hexagonal vanadium monosulfide (VS) in P6₃/mmc; a test of r²SCAN+rVV10's magnetic order (no splitting calculated); mean altermagnetic spin-splitting energy calculated with the HSE06 hybrid functional 0.000 eV
hexagonal SrZnSn in P6̄m2; DFT (r2SCAN); average volume per atom 28.6 Å³ per atom
triclinic AgPbF₈ in P1̄; hybrid DFT (HSE06); theoretical electronic band gap 2.26 eV
tetragonal Li₂ZnTiO₄ in I4̄; hybrid DFT (HSE06); average volume per atom 11.2 Å³ per atom
hexagonal KBaSb in P6̄2m; r²SCAN+rVV10; density 4.11 g/cm3; decomposition energy (negative if stable) 60 meV per atom; atomisation energy per atom 2.95 eV atom⁻¹
monoclinic Nb₂SCl₃ in C2/m; DFT (r2SCAN); theoretical electronic band gap 0.53 eV
monoclinic Rb₂K₂RhO₄ in C2/m; DFT (r2SCAN); average volume per atom 20.0 Å³ per atom
monoclinic arsenic trisulfide (As₂S₃) in Cm; hybrid DFT (HSE06); theoretical minimum direct band gap 1.35 eV; vs lab value: As2S3 (phase not stated): smallest direct gap = 2.9 eV (single crystal, 10 K, strong direct-transition edge, optical absorption)
Na4MoO5 in C2/m; r²SCAN+rVV10; average volume per atom 13.6 Å³ per atom; vs lab value: Na4MoO5 (P-1): volume = 12.72 Å³/atom (diffraction)
Eu2TeCl2 in P-3m1; r²SCAN+rVV10; maximum local magnetic moment 6.87 μ_B; saturation magnetization 1.08 T; magnetic energy difference ΔE = E_other − EFM (lowest-energy other order) 0.0 meV per magnetic atom
tetragonal BaCr₂Se₂ in I4/mmm; DFT (r2SCAN); maximum local magnetic moment 3.67 μ_B; saturation magnetization 0.00 T; magnetic energy difference ΔE = E_other − EFM (lowest-energy other order) -524 meV per magnetic atom
K2Ag2F9 in C2/m; DFT (r2SCAN); density 3.79 g/cm3; decomposition energy (negative if stable) 67 meV per atom; atomisation energy per atom 2.91 eV atom⁻¹
NaZrO(AsO4) in C2/c; r²SCAN+rVV10; shear modulus 41.1 GPa; Young modulus 104 GPa
triclinic Li₂PdF₅ in P1̄; DFT (r2SCAN); magnetic moment 0.00 Bohr magnetons per atom
tetragonal Ni₂Pd₄CuZn in I4/mmm; DFT (r2SCAN) (remark: the magnetic order is undecided); maximum local magnetic moment 1.04 μ_B; saturation magnetization 0.28 T; modulus of the electron spin polarization P(EF) 69 %; magnetic energy difference ΔE = E_other − EFM (lowest-energy other order) 2 meV per magnetic atom
monoclinic CsSnVSe₄ in P2₁; r²SCAN+rVV10; formation energy per atom -0.87 eV atom⁻¹
WFeP2 in P21/m; DFT (r2SCAN); formation energy per atom -0.38 eV atom⁻¹
beta-tridymite-type beryllium fluoride; DFT (r2SCAN); formation energy per atom -3.48 eV atom⁻¹; vs lab value: BeF2 (quartz type, P3121): formation enthalpy = -1026.8 kJ/mol (298 K)
trigonal Rb₂CuRhCl₆ in P3̄m1; HSEsol; average volume per atom 24.9 Å³ per atom
tetragonal Ca₃ZnCr₈O₁₆ in P4̄m2; r²SCAN+U; density 4.47 g/cm3
monoclinic CaCu₃(OH)₆Cl₂ in C2; r²SCAN+rVV10 (remark: the magnetic order is undecided); maximum local magnetic moment 0.66 μ_B; saturation magnetization 0.00 T; magnetic energy difference ΔE = E_other − EFM (lowest-energy other order) -34 meV per magnetic atom
4H-barium manganite, neutral missing oxygen atom (VO); DFT (r2SCAN); vacancy formation energy of the most electronegative element 2.53 eV; vacancy-induced Δμ_tot 0.00 μ_B
orthorhombic Na₂Li₃AuS₃ in Cccm; DFT (r2SCAN); r2SCAN electronic dielectric constant 4.24
Na2CuSb in Cmcm; hybrid DFT (HSE06); formation energy per atom -0.39 eV atom⁻¹
triclinic MnTaO₂F₄ in P1; r²SCAN+U; shear modulus 35 GPa; Young modulus 68 GPa
tetragonal NaIn₂PS₂ in I4̄m2, compare: mixture; DFT (LDA); volume V calculated within the local density approximation (LDA) 25.34 Å³ per atom; LDA-calculated formation enthalpy ΔHf at 0 K -0.632 eV atom⁻¹
tetragonal SrAgSF in P4/nmm; hybrid DFT (HSE06); theoretical electronic band gap 2.37 eV
Li2Fe3NbO8 in Cc; r²SCAN+U; magnetic moment 0.36 Bohr magnetons per atom
rhombohedral LaAc₃Fe₄O₁₂ in R3̄c; r²SCAN+U; density 8.16 g/cm3; decomposition energy (negative if stable) 6 meV per atom
hexagonal Cs₂MgScCl₆ in P6̄m2; r²SCAN+rVV10; density 3.28 g/cm3; decomposition energy (negative if stable) 16 meV per atom; atomisation energy per atom 3.90 eV atom⁻¹
monoclinic Sm(OH)Se·H₂O in Cm; vdW-DF-cx; average volume per atom 13.2 Å³ per atom
tetragonal Ac₂CdO₂S₂ in P4̄m2; DFT (r2SCAN); magnetic moment 0.00 Bohr magnetons per atom